Formula; Space group; Case; Functional; Remark; Result; experiment
WTiSn2S8; C2/m; -; r2SCAN; -; "a-axis lattice constant 12.50 angstrom; b lattice parameter 7.463 angstrom; cell length c 6.917 angstrom; density 4.469 g/cc; mean nearest-neighbour (NN) spacing 2.448 angstrom; conventional-cell β 123.3 deg"; -
SrZn₂AgGa; I4mm; with the lattice vectors of SrZn₂InGa; r2SCAN; -; "mean nearest-neighbour (NN) spacing 2.773 angstrom; average distance from the Ag site to its 5 nearest neighbors 2.713 angstrom"; -
Sc₃GeO; Pm-3m; -; LDA; -; "DOS near E_F (about ±0.2 eV) 0.856 states/eV per atom; G_H 48.06 GPa; isotropic Young's modulus in the Voigt–Reuss–Hill (VRH) scheme 127.8 GPa; C11 195.3 GPa; C12 90.13 GPa; C44 45.26 GPa"; -
CsRbGeBr₄; I4mm; biaxial ε_∥ = +2%, (110) plane; r2SCAN; -; "a-axis lattice constant 5.500 angstrom; cell length c 18.03 angstrom; density 3.722 g/cc; mean nearest-neighbour (NN) spacing 3.024 angstrom; shortest Br–X distance (X in the first shell) 2.722 angstrom; maximum distance from Br to its first-shell neighbors 2.987 angstrom"; -
TaB₂F₈; C2/m; -; r2SCAN+D3(BJ); without LO-TO splitting; highest Γ-point phonon frequency 1279 cm^-1; -
AgGaGeSeS3; P1; on the lattice of NaGaGeSeS3; HSE06; -; theoretical band gap 2.52 eV; -
N2O; Pnma; -; HSE06+D3(BJ); -; theoretical band gap 7.76 eV; -
Ca₂AuN; R3m; -; WC; -; m_h* (harmonic average over directions) 2.218 mₑ; -
Zn7S4Te3; R3m; -; PET-OMat-S (machine-learned potential); -; formation enthalpy -0.60 eV atom⁻¹; -
MgCdZn2O4; I-42m; -; PBEsol; -; theoretical band gap 0.80 eV; -
Ta2VMoC4; R3m; -; r2SCAN; -; volume 10.4 Å3/atom; -
Zr₃NbTi₄Ge₄; Amm2; -; PET-OMat-S (machine-learned potential); -; formation enthalpy -0.69 eV atom⁻¹; -
TaNb₂S₆H₃; Cm; -; r2SCAN+D3(BJ); -; formation enthalpy -1.06 eV atom⁻¹; -
B20 ruthenium monosilicide; -; -; HSE06; -; volume 12.8 Å3/atom; -
MnGa; Cmcm; -; PBEsol+SOC; -; theoretical band gap 0.00 eV; -
KNaZn₂P₂; P-3m1; -; PET-OMat-S (machine-learned potential); -; min. optical phonon freq. at Γ (imag. as negative) 58.01 cm^-1; -
RbSrSb; P4/nmm; -; WC; -; electron effective mass m* 0.21 mₑ; -
monoclinic aluminum niobate; -; -; LDA; -; theoretical band gap 3.42 eV; -
BaSrCa₂Zn; P4/mmm; -; HSE06; -; DOS near E_F (about ±0.2 eV) 1.110 states/eV per atom; -
In4LiI5; R-3m; -; r2SCAN; -; volume 39.3 Å3/atom; -
MgVI₄; R-3m; uniaxially strained by +3.6% along [11-20]; LDA; -; net magnetic moment μ 0.50 Bohr magnetons per atom; -
Rb₂PbCd₂Se₄; C2/m; uniaxially strained by +3% along [010]; PET-OMat-S+D3(BJ) (machine-learned potential); -; volume 31.1 Å3/atom; -
Nb₃Mo; Immm; -; PBEsol; -; "isotropic aggregate V_S 2.278 km s⁻¹; Debye temperature derived from elastic moduli 298.9 K"; Nb3Mo (alloy, Im-3m): Debye temperature = 305 K (calorimetric, low-temperature specific heat)
Al₃PAs₂; I-4m2; biaxial ε_∥ = -0.8%, (110) plane; HSE06; -; "theoretical smallest valence-to-conduction band gap at the same k-point 2.484 eV; E(ε) − E(0) 1.162 meV atom⁻¹; average in-plane stress (σ_xx + σ_yy)/2 (tensile > 0) -1.036 GPa"; -